Calculated properties

Formula, Symmetry, System, Method, Remark, Result, expt.
ZnHgTe2, R3m, on the lattice of CdZnTe2, LDA, doubtful, c44 16.59 GPa; isotropic Poisson ratio (VRH) 0.342; polycrystalline longitudinal sound velocity 3.230 km/s; polycrystalline shear wave velocity 1.583 km/s; Debye temperature from elastic constants 170.2 K, -
Sn2ScKO6, P4/mmm, -, MACE-MPA-0 (machine-learned potential), -, V/N 13.1 Å³/atom, -
CuGdScO4, Cmcm, -, r²SCAN, -, magnetization M 1.00 Bohr magnetons per atom, -
Zr2SiN4, Cc, -, SevenNet-0 (machine-learned potential), -, V/N 12.3 Å³/atom, -
hcp Sc, P6_3/mmc, at 6 GPa, PBE, without LO-TO splitting, highest-frequency Γ mode without LO–TO splitting 256 1/cm, Sc (P63/mmc) at ambient pressure: highest zone-centre phonon = 230.5 cm⁻¹ (inelastic neutron scattering)
hexagonal-diamond Ge, -, +3.6% biaxial strain in the (0001) plane, LAK, -, ΔE vs. the undeformed cell 29.51 meV/atom; direction-averaged in-plane stress σip (positive for tension) 4.976 GPa, -
InLaN2, P4/mmm, at 6 GPa, PBEsol+D3, -, V/N 14.9 Å³/atom, -
TiSrO3, P6_3/mmc, -, r²SCAN, -, calculated bandgap energy 2.24 eV, "TiSrO3 (perovskite, Pm-3m): band gap = 3.3 eV"
GaInPSb, P3m1, "+2% biaxial strain in the (0001) plane, other dimensions held", PBEsol, -, electronic DOS in a window of about ±0.2 eV centered on the Fermi energy 0.145 states/eV per atom; ΔE vs. the undeformed cell 7.382 meV/atom; direction-averaged in-plane stress σip (positive for tension) 2.183 GPa, -
Li3Hg, Pm-3m, -, PBEsol, -, crystal density 5.384 g/cc; mean nearest-neighbor separation 2.890 Å; a-axis lattice constant 4.087 Å; average distance from the Li site to its 12 nearest neighbors 2.890 Å, -
TaNbO4, Cmmm, at 10 GPa, r²SCAN, -, a-axis lattice constant 6.917 Å; b 6.927 Å; c-axis lattice parameter 2.851 Å; crystal density 8.214 g/cc; mean nearest-neighbor separation 1.984 Å; shortest center-to-vertex distance in the Nb coordination polyhedron 1.997 Å, -
Ga4P2AsSb, Cm, -, PBE+D3, -, V/N 23.7 Å³/atom, -
Zn3MgF8, Immm, -, PBE, -, crystal density 4.293 g/cc; mean nearest-neighbor separation 2.036 Å; a-axis lattice constant 6.323 Å; b 6.745 Å; c-axis lattice parameter 6.756 Å; average distance from the Zn site to its 6 nearest neighbors 2.070 Å, -
Pb3STe2, P-3m1, -, WC, -, V/N 31.1 Å³/atom, -
Cu4SiCO6, C2, at 4 GPa, PBE, -, a-axis lattice constant 5.779 Å; b 10.86 Å; c-axis lattice parameter 5.631 Å; crystal density 3.956 g/cc; mean nearest-neighbor separation 1.603 Å; shortest center-to-vertex distance in the C coordination polyhedron 1.276 Å, -
CdZnSe2, R3m, -, HSE06@PBE, -, calculated min. direct gap 1.686 eV, "CdZnSe2 (alloy, F-43m): band gap = 2.1 eV (experimental value quoted from Adachi's 2009 compilation)"